[GGA-PBEsol] CaIrGaAl (R3m) (remark: without LO-TO splitting): highest zone-center phonon = 363 cm⁻¹
[PBEsol+D3] cubic H (Pa-3), pressure: 1 GPa (remark: without LO-TO splitting): highest zone-center phonon = 4067 cm⁻¹; vs experiment: H2 (P63/mmc) at ambient pressure: highest zone-centre phonon = 4150 cm⁻¹ (coherent Raman spectroscopy of the Q1(0) vibron)